Calculated properties

Within PBE, SnCdTeSe (space group C2) is found to have a Cd-site bond distance averaged over the first neighbor shell of 2.857 Å. Within vdW-DF-C09, CoPdNi (space group I4mm) is found to have a magnetic moment per atom of 0.92 μB/atom. Al2TaNbO8 (space group Cm) was studied in PBEsol, where its a-axis length equals 12.16 Å, its b-axis length equals 3.777 Å, its c-axis lattice parameter equals 6.464 Å, its density equals 5.353 g/cc, its average nearest-neighbor distance equals 1.865 Å and its lattice parameter β (conventional cell) equals 107.8 °. ordered Sn0.5Si1.5Ge3Pb (space group P31m) ((0001)-plane biaxial strain: -1.6%) was studied in r2SCAN, where its a-axis length equals 7.076 Å, its c-axis lattice parameter equals 6.941 Å, its density equals 5.811 g/cc, its average nearest-neighbor distance equals 2.499 Å, its distance from lead to the closest atom in its first coordination shell equals 2.627 Å and its longest Pb–X distance (X = first-shell neighbor) equals 2.671 Å. When NiFe (P4/mmm) is measured, the volume is 11.49 Å³/atom (diffraction). L10 NiFe was studied in PBEsol, where its cell volume per atom equals 10.8 Å³ per atom. Within r2SCAN, CdSnSiGeO7 (space group P1) ([010] axis strained uniaxially by -2.4%) (remark: doubtful) is found to have a harmonic average of the effective mass of holes over crystal directions of 2.119 m_0. Within r2SCAN, Co3Ni3Cd2C2 (space group P4mm) (remark: doubtful: it includes the strain energy of another functional's geometry) is found to have a relative energy vs. Pmmm ordering of -28.20 meV/atom. MgCdS2 (space group P3m1) (at 8 GPa) was studied in LDA, where its cell volume per atom equals 20.7 Å³ per atom. MgZn5O6 (space group Cm) (+3.6% uniaxial strain along [001]) was studied in HSE06@PBE, where its calculated E_gap equals 2.72 eV. CdGa2Sb2 (space group Cmmm) was studied in PBE+D3(BJ), where its ΔEf equals 0.13 eV per atom. Within PBE, a sheet of VPBr (-1% biaxial strain in its plane) (remark: doubtful) is found to have a spin polarisation near the Fermi level of -31.59 %. Within optB88-vdW, NbWS3Se (space group P3m1) ((0001)-plane biaxial strain: +2%) is found to have a density of electronic states g(E) within roughly 0.2 eV on either side of the Fermi level of 0.471 states/eV per atom. Within PBEsol, TiTa3O8 (space group P2/m) is found to have a cell volume per atom of 11.4 Å³ per atom. Y2Sc2GaN5 (space group R3m) was studied in LDA (remark: doubtful: it includes the strain energy of another functional's geometry), where its ΔEf equals -1.96 eV per atom. Within SevenNet-0 (machine-learned potential), LuTbCr4 (space group F-43m) is found to have a Hill-averaged shear modulus GH of 29.59 GPa, an isotropic Young's modulus in the Voigt–Reuss–Hill (VRH) scheme of 79.63 GPa, a second-order elastic constant C11 of 125.8 GPa, a second-order elastic constant C12 of 66.11 GPa, a second-order elastic constant C44 of 29.41 GPa and a Voigt-Reuss-Hill Poisson ratio ν_VRH of 0.346. Within PBEsol, LiAgGa2S4 (space group I-42m) (remark: without LO-TO splitting) is found to have an ω_max(Γ) of 409 cm^-1. ordered Mg0.5Cd0.25Zn0.25O (space group P4mm) was studied in SevenNet-l3i5 (machine-learned potential), where its second-order elastic constant C44 equals 58.35 GPa, its Voigt-Reuss-Hill Poisson ratio ν_VRH equals 0.338, its polycrystalline longitudinal sound velocity equals 5.925 km/s, its transverse elastic wave velocity in the polycrystal equals 2.928 km/s and its θD from elastic constants equals 439.3 K. Sc3SnC (space group Pm-3m) was studied in PBEsol, where its cell volume per atom equals 18.0 Å³ per atom. ordered In0.25Ga0.75P0.25As0.75 (space group Pmm2) ([010] axis strained uniaxially by +3%) was studied in PBE, where its a-axis length equals 4.103 Å, its b-axis length equals 8.442 Å, its c-axis lattice parameter equals 5.728 Å, its density equals 4.852 g/cc, its average nearest-neighbor distance equals 2.484 Å and its distance from indium to the closest atom in its first coordination shell equals 2.566 Å. YBa2NbO6 (space group P4/mmm) was studied in MACE-MPA-0 (machine-learned potential), where its lowest zone-centre optic mode frequency (negative when imaginary) equals -285.8 cm^-1. YNi2Ga (space group Pnma) was studied in PBE, where its cell volume per atom equals 16.2 Å³ per atom. NaSr2SiBr (space group P4mm) was studied in WC, where its density of electronic states g(E) within roughly 0.2 eV on either side of the Fermi level equals 0.172 states/eV per atom. Within PBEsol, K2AgBi (space group Cmcm) (-0.75% uniaxial strain along [100]) is found to have a harmonic average of the effective mass of holes over crystal directions of 1.270 m_0. ordered Sn0.25Si0.75O2 (space group C2/m) ((010)-plane biaxial strain: -1%) was studied in r2SCAN, where its a-axis length equals 8.474 Å, its b-axis length equals 5.699 Å, its c-axis lattice parameter equals 4.303 Å, its density equals 5.291 g/cc, its average nearest-neighbor distance equals 1.797 Å and its distance from tin to the closest atom in its first coordination shell equals 2.002 Å. Within PBEsol, a 2D sheet of ordered In0.75Ga0.25Se is found to have a calculated E_gap of 1.66 eV. ordered WGe0.5Si0.5Te4 (space group Pmmm) was studied in PBE, where its ΔEf equals 0.30 eV per atom. Within PW91, Ga3As2Sb (space group I-4m2) is found to have a cell volume per atom of 25.8 Å³ per atom. ordered AlP0.5As0.5 (space group R3m) was studied in PET-OMAD-S (machine-learned potential), where its second-order elastic constant C44 equals 33.96 GPa, its Voigt-Reuss-Hill Poisson ratio ν_VRH equals 0.282, its Vickers hardness HV from an empirical formula equals 5.844 GPa, its polycrystalline longitudinal sound velocity equals 6.442 km/s, its transverse elastic wave velocity in the polycrystal equals 3.552 km/s and its θD from elastic constants equals 422.9 K. In experiments on unstrained BaTiO3 (P4mm), the electron mass is 6.5 m_e. cubic barium titanate (space group Pm-3m) ((001)-plane biaxial strain: +3%) was studied in PBEsol, where its effective mass of electrons equals 0.61 m_0. Within PBE+D3(BJ), ordered ZrS0.5SeTe0.5 (space group P3m1) ([1-100] axis strained uniaxially by -1%) is found to have an a-axis length of 3.657 Å, a c-axis lattice parameter of 25.34 Å, a density of 5.619 g/cc, an average nearest-neighbor distance of 2.684 Å, a distance from tellurium to the closest atom in its first coordination shell of 2.909 Å and a longest Te–X distance (X = first-shell neighbor) of 2.931 Å. Pb3ZrTi2O9 (space group Pmm2) (+2% biaxial strain in the (001) plane) was studied in SevenNet-l3i5 (machine-learned potential), where its cell volume per atom equals 14.3 Å³ per atom. In experiments on unstrained RbLaS2 (R-3m), the volume is 30.54 Å³/atom (293 K, diffraction). RbLaS2 (space group R-3m) (+1.6% uniaxial strain along [0001]) was studied in PBEsol, where its cell volume per atom equals 30.0 Å³ per atom.